When the silver bismuth chromium oxide AgBiCr<sub>2</sub>O<sub>8</sub> (I-4) is calculated with GGA-PBE, the volume per atom is 13 Å³ per atom. Measurements on it find a volume of 12.94 Å³/atom (diffraction).

We ran r2SCAN+rVV10 on Cs2TiSiS5 (P-1) and found that its net magnetization is 0.0 μ_B/atom.

When Mn<sub>2</sub>TeO<sub>6</sub> (P312) is calculated with r2SCAN+U, the net magnetization is 0.9 μ_B/atom.

When europium orthoborate (P2<sub>1</sub>2<sub>1</sub>2<sub>1</sub>) is calculated with the learned potential PET-OMATPES, at its own relaxed structure and not DFT's, the average atomic volume at the MLIP-relaxed geometry is 10.69 Å³ per atom, the ML-potential formation energy at its own relaxed geometry is -2.969 eV/atom and the energy above the convex hull after relaxation with a machine-learned potential alone is 67 meV atom⁻¹.

When the potassium manganese chromium oxide KMn<sub>2</sub>Cr<sub>2</sub>O<sub>8</sub> (Cm) is calculated with r²SCAN, the net magnetization is 0.0 μ_B/atom.

We ran r2SCAN+rVV10 on the nickel vanadium bromide NiV<sub>2</sub>Br<sub>6</sub> (Pnnm) and found that its formation energy from the elements is -1.0 eV/atom.

When NbVBC (Cmcm) is calculated with r²SCAN, the D<sub>calc</sub> is 6.74 g cm⁻³, the decomposition energy ΔE<sub>d</sub> (compound minus competing phases) is 28 meV atom⁻¹, the E<sub>coh</sub> is 6.98 eV/atom and the density of states at the Fermi energy is 0.45 per eV per atom.

We ran r2SCAN+rVV10 on LiCa4 (R-3m) and found that its volume per atom is 39 Å³ per atom.

When NiMn<sub>2</sub>SbO<sub>6</sub> (P1) is calculated with r2SCAN+rVV10, the volume per atom is 11 Å³ per atom.

When Hf2MnSi2 (P4/mbm) is calculated with r²SCAN, the net magnetization is 0.5 μ_B/atom.

When GdH2 (Fm-3m) is calculated with r²SCAN, the largest atom-resolved magnetic moment is 6.93 μ_B, the saturation magnetic polarisation J<sub>s</sub> is 0.00 T, the magnitude of the spin polarisation P at the Fermi energy is 0.0 % and the min(E<sub>non</sub>-FM) − E<sub>FM</sub> is -16 meV per magnetic atom.

We ran r²SCAN on Mn2CuAlSi3 (I4mm) and found that its D<sub>calc</sub> is 5.85 g cm⁻³, its E<sub>coh</sub> is 4.19 eV/atom and its density of states at the Fermi energy is 0.077 per eV per atom.

We ran r2SCAN+D4 on (S2Cl)(AsF6) (P1) and found that its D<sub>calc</sub> is 2.75 g cm⁻³.

When intermetallic HfNi<sub>4</sub>Au (F-43m) is calculated with r²SCAN, the rigidity modulus is 98 GPa and the E is 255 GPa.

We ran GGA-PBE on silver difluoride (Pbca) and found that its formation energy from the elements is -1.1 eV/atom. As measured, AgF2 (Pbca) has a formation enthalpy of -87.3 kcal/mol (298 K).

When europium(III) hydroxide (Pmn2<sub>1</sub>) is calculated with r2SCAN+rVV10, the volume per atom is 10 Å³ per atom.